Crystal  Symmetry  System  Functional  Remark  Result  experiment
KSnTe2  I4/mcm  -  DFT-PBEsol  -  DOS within ~0.2 eV of E_F 0.289 states/eV per atom  -
SnPTe₃  R-3  -  DFT (LDA)  -  DOS within ~0.2 eV of E_F 0.155 states/eV per atom  -
VBiO₃  Pm-3m  -  DFT-r2SCAN  not the ground state  DOS within ~0.2 eV of E_F 0.706 states/eV per atom; DOS spin polarization near E_F 80.67 %; largest atomic spin magnetic moment 1.407 μB  -
Co₂Pt₄AuCu  P4mm  -  DFT-HSE06  -  DOS within ~0.2 eV of E_F 0.349 states/eV per atom; DOS spin polarization near E_F -26.12 %; largest atomic spin magnetic moment 2.420 μB  -
Ta₃B₄  Immm  +0.75% uniaxial strain along [001]  DFT-PBEsol  -  DOS within ~0.2 eV of E_F 0.260 states/eV per atom; strain energy 0.898 meV/atom; tension-positive uniaxial stress 3.771 GPa  -
L21 Ni₂FeAl  -  -  DFT-PBEsol  -  DOS within ~0.2 eV of E_F 1.002 states/eV per atom; mean Fermi velocity ⟨v_F⟩ 2.825 10⁵ m/s; DOS spin polarization near E_F -56.10 %; largest atomic spin magnetic moment 2.683 μB  -
NiAs-type AlP  P6₃/mmc  -1.5% biaxial strain in the (11-20) plane  DFT (LDA)  -  DOS within ~0.2 eV of E_F 0.151 states/eV per atom; mean Fermi velocity ⟨v_F⟩ 6.544 10⁵ m/s  -
NbW₂Mo₄  C2/m  -  SOGGA  -  DOS within ~0.2 eV of E_F 0.480 states/eV per atom  -
Zr₅In  Cmmm  on the lattice of Ti5In  vdW-DF-C09  -  DOS within ~0.2 eV of E_F 0.887 states/eV per atom  -
Pb2MgZnS4  Pmmm  on the lattice of Pb2MgZnSe4  r2SCAN+rVV10  -  DOS within ~0.2 eV of E_F 0.101 states/eV per atom  -
ScPd2Al3  P6/mmm  -  DFT-PBEsol  -  DOS within ~0.2 eV of E_F 0.431 states/eV per atom; shear modulus (VRH average) 71.42 GPa; Hill-averaged Young's modulus 180.5 GPa; c11 202.8 GPa; c12 74.49 GPa; c13 79.93 GPa  -
La₂PtNi₃  R-3m  -  DFT-r2SCAN  -  DOS within ~0.2 eV of E_F 0.544 states/eV per atom; shear modulus (VRH average) 39.23 GPa; Hill-averaged Young's modulus 106.2 GPa; c11 176.2 GPa; c12 93.37 GPa; c13 94.81 GPa  -
TaCoPtAl₅  Pmm2  -  SOGGA11  -  DOS within ~0.2 eV of E_F 0.442 states/eV per atom; shear modulus (VRH average) 68.57 GPa; Hill-averaged Young's modulus 175.6 GPa; Hill-averaged Poisson ratio 0.280; polycrystalline longitudinal elastic wave velocity v_l 5.328 km s⁻¹; v_t (polycrystal) 2.945 km s⁻¹  -
YPd2Sb  P63/mmc  -  MS0  -  DOS within ~0.2 eV of E_F 0.583 states/eV per atom  -
NpOs2  Fd-3m  -  DFT-r2SCAN  -  DOS within ~0.2 eV of E_F 1.051 states/eV per atom; shear modulus (VRH average) 50.30 GPa; Hill-averaged Young's modulus 140.3 GPa; largest atomic spin magnetic moment 3.250 μB; Hill-averaged Poisson ratio 0.395; polycrystalline longitudinal elastic wave velocity v_l 3.886 km s⁻¹  ordered moment = 0.4 μB (polycrystal, for Np, Mössbauer hyperfine field)
bcc Ta  -  +1.12% shear strain between [001] and [110]  vdW-DF2  -  DOS within ~0.2 eV of E_F 1.478 states/eV per atom; mean Fermi velocity ⟨v_F⟩ 5.522 10⁵ m/s; strain energy 0.408 meV/atom; shear stress 0.639 GPa  -